Simulation summary

| crystal | symmetry | system | theory | remark | calculated electronic band gap [eV] | experiment |
|---|---|---|---|---|---|---|
| Bi4O7 | #2 | biaxially strained by +2% in the (001) plane, cell otherwise fixed | BEEF-vdW | - | 1.28 | unstrained Bi4O7 (P-1): band gap = 1.82 eV (powder, UV-vis diffuse reflectance) |
| IrLiS2 | #194 | - | DD-r²SCANH | - | 1.73 | - |
| In2Ba | #74 | (001) in-plane biaxial strain of -1.5% | WC | - | 0.00 | - |
| CdPdY2 | #123 | - | HSE12s | - | 0.00 | - |
| eta-Sn4Au | #68 | -1.6% uniaxial deformation along [001] | DFT (PBEsol) | - | 0.00 | - |
| AgLaMgSi2 | #119 | - | HSE12+SOC | - | 0.00 | - |
| Nb3HfS8 | #12 | - | HISS | - | 0.00 | - |
| As2OSe2 | P21 | - | rMGGAC | - | 1.19 | - |
| Ga3Al3Ru2Mn4 | #139 | - | HSE06 hybrid DFT | doubtful: it relaxed to a cell whose proportions differ from the given one's by over 8% | 0.00 | - |
| Mg4Na2Cs2As3P | #107 | at 2 gigapascals | HSE12s | - | 1.57 | - |
| Al2BaB2O7 | #155 | - | DFT-LDA | - | 4.57 | optical gap = 6.19 eV |
| CaF2 | Fm-3m | +3% biaxial strain in the (110) plane | revPBE0 | - | 10.18 | unstrained CaF2 (Fm-3m): band gap = 12.0 eV (298 K) |